We ran vdW-DF on Sn2GeSiN4 (Cm) (remark: doubtful: it includes the strain energy of another functional's geometry) and found that its enthalpy of formation is -0.13 eV per atom.
When InGa5Al2P8 (Cm) is calculated with PET-MAD-S 1.6 (machine-learned potential), the arithmetic mean of the Voigt and Reuss shear moduli is 46.25 GPa and the VRH Young's modulus is 115.8 GPa.
When InGaSeTe (R3m) (-3% (0001) biaxial strain) is calculated with PBE+D3(BJ), the softest optical mode frequency at q = 0 (negative if unstable) is 40.98 cm^-1.
We ran rigid-ion Morse (force field) on MgZnO2 (R-3m) and found that its arithmetic mean of the Voigt and Reuss shear moduli is 106.7 GPa, its VRH Young's modulus is 267.1 GPa and its relative energy E_rel (reference: R3m structure) is -117.8 meV/atom.
When SiPbN2F2 (Cmmm) is calculated with SevenNet-l3i5 (machine-learned potential) (remark: doubtful: it includes the strain energy of another functional's geometry), the enthalpy of formation is -0.85 eV per atom.
When LuBi2O4Cl (P4/mmm) is calculated with DFT (PBEsol), the C33 is 92.23 GPa, the C44 is 24.81 GPa, the Poisson's ratio νH in the Hill approximation is 0.276, the isotropic aggregate VP is 3.887 km s⁻¹, the polycrystalline transverse sound velocity is 2.163 km s⁻¹ and the elastic-constant Debye temperature TD is 284.3 K.
When Mn2OSe (R-3m) (at 15 GPa) is calculated with r2SCAN meta-GGA, the density of states within about 0.2 eV of the Fermi energy is 0.398 states/eV per atom, the mean Fermi velocity ⟨vF⟩ is 4.459 10⁵ m/s, the spin polarization near EF is 20.93 % and the maximum local spin moment is 3.911 μ_B.
When PbCaTa2O6 (I-42m) is calculated with DFT (PBE), the enthalpy of formation is -2.38 eV per atom.
We ran GW (G0W0@PBE) on GeSi3O8 (Cmmm) (+1.6% (001) biaxial strain) and found that its calculated band gap is 6.39 eV.
We ran GFN1-xTB (tight binding) on SiC (P-6m2) and found that its density of states within about 0.2 eV of the Fermi energy is 0.401 states/eV per atom, its mean Fermi velocity ⟨vF⟩ is 5.728 10⁵ m/s and its relative energy E_rel vs. the P63mc (form 1) polymorph is 1350 meV/atom.
When Au5Sn (R32) (+1.6% (10-10) biaxial strain) is calculated with DFT-LDA (remark: doubtful), the ΔE vs. the undeformed cell is 5.263 meV/atom.
We ran TPSS on CrSi2 (P6422) and found that its softest optical mode frequency at q = 0 (negative if unstable) is 205.7 cm^-1.
When LiCdGa2 (P2/m) is calculated with DFT-LDA (remark: doubtful: it includes the strain energy of another functional's geometry), the enthalpy of formation is -0.13 eV per atom.
We ran HSE06 hybrid DFT on w-BN (P63mc) and found that its calculated smallest direct gap is 9.885 eV. Experiment gives BN (hexagonal (layered), P63/mmc) a smallest direct gap of 6.42 eV (film, 300 K, photocurrent excitation spectroscopy).
We ran DFT (PBEsol) on WTiO4 (Imm2) (+3.6% (001) biaxial strain) and found that its a-axis length is 4.141 angstrom, its length of lattice vector b is 6.781 angstrom, its c is 6.821 angstrom, its density is 5.127 g/cm3, its average nearest-neighbor distance is 1.866 angstrom and its shortest W–neighbor distance in the first coordination shell is 1.831 angstrom.
When MnFe2PtCo8 (Pmm2) is calculated with PET-OMat-S (machine-learned potential), the softest optical mode frequency at q = 0 (negative if unstable) is 89.37 cm^-1.
We ran PET-OMAD-S (machine-learned potential) on Ga2AlN3 (P3m1) (-1% biaxial strain in the (11-20) plane) and found that its ΔE vs. the undeformed cell is 2.652 meV/atom and its mean in-plane normal stress in the tension-positive convention is -3.796 GPa.
We ran PET-MAD-S 1.6 (machine-learned potential) on cubic spinel Ge3N4 and found that its atomic volume is 9.9 A^3/atom.
When LuLaCrGa6 (F-43m) is calculated with DFT (PBE), the density of states within about 0.2 eV of the Fermi energy is 0.444 states/eV per atom, the spin polarization near EF is 32.89 % and the maximum local spin moment is 2.141 μ_B.
We ran PET-OMat-S (machine-learned potential) on MgHg4S5 (I-4m2) and found that its C44 is 25.64 GPa, its Poisson's ratio νH in the Hill approximation is 0.347, its isotropic aggregate VP is 3.408 km s⁻¹, its polycrystalline transverse sound velocity is 1.650 km s⁻¹ and its elastic-constant Debye temperature TD is 186.1 K.
We ran HSE06@PBE on ZrSiC2 (P3m1) and found that its calculated smallest direct gap is 1.917 eV.
We ran DFT (PBE) on In3GaAs4 (R3m) and found that its atomic volume is 28.2 A^3/atom.
We ran DFT (PBEsol) on Pd2Ni2SiGe3 (Pm) (+3% (001) biaxial strain) and found that its atomic volume is 14.5 A^3/atom.
We ran DFT-LDA on L12 ScAl3 (Pm-3m) (-1.5% biaxial strain in the (001) plane) and found that its density of states within about 0.2 eV of the Fermi energy is 0.324 states/eV per atom and its mean Fermi velocity ⟨vF⟩ is 7.193 10⁵ m/s.
We ran PBE+D3(BJ) on WS2 (P63/mmc) (-1.5% biaxial strain in the (0001) plane) (remark: without LO-TO splitting) and found that its highest-frequency Γ mode without LO–TO splitting is 445 cm^-1. In experiments on unstrained WS2 (P63/mmc), the highest zone-centre phonon is 438.3 cm⁻¹ (powder, 300 K, infrared reflectance).
When Zn5S3Se2 (R3m) is calculated with PBEsol+D3, the enthalpy of formation is -0.69 eV per atom.
We ran HSE06 hybrid DFT on GaSc3N4 (Pmm2) (at 2 GPa) and found that its calculated smallest direct gap is 2.400 eV.
When FeNi2TeO6 (R3) (+2% biaxial strain in (0001), no Poisson relaxation) is calculated with DFT (PBE) (remark: not the ground state), the average nearest-neighbor distance is 2.044 angstrom, the shortest Fe–neighbor distance in the first coordination shell is 2.014 angstrom and the maximum distance from Fe to its first-shell neighbors is 2.228 angstrom.
When Mg3Cd5 (P3m1) is calculated with DFT (PBEsol), the a-axis length is 3.145 angstrom, the c is 19.66 angstrom, the density is 6.260 g/cm3, the average nearest-neighbor distance is 3.033 angstrom, the shortest Cd–neighbor distance in the first coordination shell is 3.026 angstrom and the maximum distance from Cd to its first-shell neighbors is 3.145 angstrom.
We ran MACE-MPA-0 (machine-learned potential) on MnFePdNi5 (Immm) (-1.2% biaxial strain in the (010) plane) and found that its ΔE vs. the undeformed cell is 4.145 meV/atom and its mean in-plane normal stress in the tension-positive convention is -4.678 GPa.
When TaCoCuAl (P4mm) is calculated with r2SCAN meta-GGA (remark: doubtful: it includes the strain energy of another functional's geometry), the enthalpy of formation is -0.21 eV per atom.
When YScHf2O7 (C2) is calculated with optB88-vdW (remark: doubtful), the direction-averaged hole mass mh (harmonic mean) is 1.998 m0.